| compound | symmetry | case | experiment | functional | remark | result |
|---|---|---|---|---|---|---|
| Al2PAs | P3m1 | biaxially strained by +1.2% in the (0001) plane | - | HSE06@PBE | - | calculated smallest direct gap 2.412 eV |
| rock-salt CaSe | Fm-3m | - | band gap 3.85 eV (NaCl type, single crystal, 2 K, indirect, X conduction band to Gamma valence band) | PBEsol | - | calculated band gap 1.9 eV |
| LuScF6 | P-3m1 | - | - | SevenNet-l3i5+D3(BJ) (machine-learned potential) | - | bulk modulus 98 GPa |
| Li2MgSi2O6 | R-3 | under 6 GPa pressure | - | PBE | - | electron effective mass 0.51 electron masses |
| CrNbN2 | R-3m | - | - | PET-OMat-S (machine-learned potential) | - | volume 10 Å³ per atom |
| InAl2 | I4/mmm | - | - | LDA | doubtful | mean Fermi velocity 11.58 10⁵ m/s |
| V3SnS8 | - | atomically thin sheet | - | optB86b-vdW | - | magnetic moment 0.2 μB per atom |
| PbBi6Se10 | R-3m | - | - | WC | doubtful: it includes the strain energy of another functional's geometry | formation energy -0.4 eV per atom |
| TaMoSe4 | - | atomically thin sheet, in-plane uniaxial ε = +3%, ⊥ shortest lattice translation | - | PBE | without LO-TO splitting | highest zone-center phonon 294 cm⁻¹ |
| Ir | - | - | volume 14.15 Å³/atom (diffraction) | rSCAN | - | volume 14 Å³ per atom |
| HfTiN2 | C2/m | - | - | PBE | - | density of states within about 0.2 eV of the Fermi level 0.410 states/eV per atom |
| InGaAlP3 | P3m1 | biaxially strained by +1% in the (0001) plane | - | AM05 | - | energy relative to the unstrained cell 2.154 meV/atom; mean in-plane stress, positive in tension 1.595 GPa |
| SrAl2PbO6 | P4/mmm | - | - | PBEsol | - | volume 11 Å³ per atom |
| Li2BaSrH6 | P4/mmm | - | - | PBE | - | volume 12 Å³ per atom |
| Sn4GeSe10 | P-3m1 | - | - | PBE+D3(BJ) | - | formation energy -0.3 eV per atom |
| cubic SrHfO3 | - | ε = +1.6% along [110], all other strain components zero | - | optB88-vdW | - | energy relative to the unstrained cell 3.243 meV/atom; uniaxial stress, positive in tension 4.610 GPa |
| Fe3PtNi2 | C2/m | biaxially strained by +1% in the (001) plane | - | PBE | - | volume 12 Å³ per atom |
| V2Sn2S7Se | Cm | FM ordering | - | vdW-DF-cx | - | density of states within about 0.4 eV of the Fermi level 0.490 states/eV per atom; spin polarisation near the Fermi level 39.07 %; largest spin moment on one atom 0.997 μB |
| Li2Fe2PAs | P4mm | no spin | - | LAK | doubtful: it includes the strain energy of another functional's geometry | energy relative to the ferromagnetic start 116.9 meV per Fe atom |
| SnHfSi2O8 | Cm | - | - | LDA | doubtful: it includes the strain energy of another functional's geometry | energy relative to the Pm order with 22% unlike pairs 2.602 meV/atom |
| MoPtS4 | P-6m2 | - | - | GFN1-xTB (tight binding) | doubtful: it relaxed to a cell whose proportions differ from the given one's by over 8% | density of states within about 0.2 eV of the Fermi level 0.555 states/eV per atom |
| Nb4SSe7 | P3m1 | (0001)-plane biaxial strain: -3%, cell clamped out of plane | - | PBE+D3(BJ) | - | mean distance to the nearest neighbour 2.547 Å; shortest distance from Nb to its first shell of neighbours 2.447 Å; longest distance from Nb to its first shell of neighbours 2.576 Å |
| MgZnSe2 | R3m | - | - | RPBE+U | - | volume 26 Å³ per atom |
| Sb2OS2 | - | sheet, +4.8% uniaxial strain in its plane, at right angles to a shortest lattice vector | - | HSE06 | - | calculated band gap 2.8 eV |